Computed values

compound & space group & case & theory & remark & result & observed \\
\hline
ScAlN$_{2}$ & P3m1 & - & hybrid DFT (HSE06) & - & calculated min. direct gap 4.528 eV & - \\
Lu2CrN2O2 & P-6m2 & at 3 GPa & MS2 & - & volume 11.9 A^3/atom & - \\
w-aluminium nitride & - & biaxial ε$_{∥}$ = -0.8%, (10-10) plane & r2SCAN+D3(BJ) & - & effective mass of electrons 0.32 m_0 & - \\
Tl$_{2}$ClBr & Imma & - & PET-OMAD-S (machine-learned potential) & - & formation energy per atom -0.92 eV/atom & - \\
MgZnSn2O6 & Cm & - & DFT-PBE & - & formation energy per atom -1.76 eV/atom & - \\
tin(IV) oxide & - & freestanding sheet & DFT-PBEsol & - & E$_{vac}$ − E$_{VBM}$ 8.40 eV & - \\
MgCd2S3 & P63mc & at 3 GPa & DFT (LDA) & - & calculated min. direct gap 1.492 eV & - \\
wurtzite gallium(III) antimonide & - & - & DFT-PBE & - & volumetric mass density 5.297 g/cm3; mean distance to the closest neighbouring atom 2.688 angstrom; unit cell dimension a 4.381 angstrom; c lattice constant 7.223 angstrom; average Ga-site bond length (4 nearest neighbors) 2.691 angstrom & GaSb (sphalerite, F-43m): density = 5.619 g/cm³ \\
WReO6 & P4/mmm & +3.6% shear strain between [001] and [100] & revTPSS & - & N(E) within ~0.2 eV of E$_{F}$ 0.169 states/eV per atom & - \\
VTaSi$_{2}$ & Pmmm & under 5 GPa & DFT-PBE & - & volume 14.0 A^3/atom & - \\
SnSi$_{4}$C$_{5}$ & P3m1 & biaxial ε$_{∥}$ = -0.8%, (0001) plane & DFT-PBEsol & - & out-of-plane strain ε$_{⊥}$ for the (0001) orientation 0.203 % & - \\
W$_{3}$GeSi$_{5}$ & Imm2 & - & DFT-PBE & - & volume 14.0 A^3/atom & - \\
SrAg$_{2}$Ga & R-3m & - & PET-OMat-S (machine-learned potential) & - & bulk modulus 42 GPa & - \\
V$_{2}$F & Fmmm & fixed Ta$_{2}$F cell & PET-MAD-S 1.6 (machine-learned potential) & - & minimum optical phonon frequency ω$_{min}$ at the Γ point (imaginary modes negative) 127.8 cm-1 & - \\
Ta$_{3}$AlC$_{2}$ MAX phase & - & biaxial ε$_{∥}$ = -2%, (0001) plane & DFT-PBE & - & volume 13.0 A^3/atom & unstrained Ta3AlC2 (P63/mmc): volume = 13.32 Å³/atom (293 K, diffraction) \\
TiVMnFe & P4mm & under 10 GPa & DFT-PBEsol & doubtful: the average over energy may be far from the value at the Fermi level itself, and can even change the other way & N(E) within ~0.2 eV of E$_{F}$ 0.281 states/eV per atom & - \\
EuCd$_{2}$Sb$_{2}$ & P-3m1 & under 6 GPa & RPBE & - & largest local spin magnetic moment μ$_{spin}$ 7.009 μ_B & - \\
titanium monosilicide & Cmmm & uniaxial strain ε = +2% along [001] & DFT-PBEsol & - & volume 14.2 A^3/atom & - \\
Sr3Ti3In2C2 & P-4m2 & on the lattice of Sr3Hf3In2C2 & rSCAN & - & N(E) within ~0.2 eV of E$_{F}$ 0.587 states/eV per atom & - \\
B2 CoFe & - & - & rSCAN & - & N(E) within ~0.2 eV of E$_{F}$ 0.379 states/eV per atom; avg. Fermi velocity v$_{F}$ 5.548 10⁵ m/s; near-E$_{F}$ spin polarization -26.81 %; largest local spin magnetic moment μ$_{spin}$ 3.041 μ_B & ordered moment = 3 μB (CuZn type, for Fe, ordered state) \\
silver tantalate & R-3c & uniaxial strain ε = -0.75% along [0001] & revTPSS & - & volume 12.2 A^3/atom & unstrained AgTaO3 (R3c): volume = 12.10 Å³/atom (diffraction) \\
InGaN$_{2}$ & Cm & uniaxial strain ε = -0.5% along [010] & DFT-PBEsol & - & volume 13.3 A^3/atom & - \\
rock-salt sodium iodide & - & - & PET-OMAD-S (machine-learned potential) & doubtful: it includes the strain energy of another functional's geometry & formation energy per atom -1.38 eV/atom & formation enthalpy = -287.7 kJ/mol (compiled standard enthalpy) \\
WSnS$_{4}$ & Imma & uniaxial strain ε = +0.5% along [010] & DFT (r2SCAN) & - & calculated E$_{g}$ 0.00 eV & - \\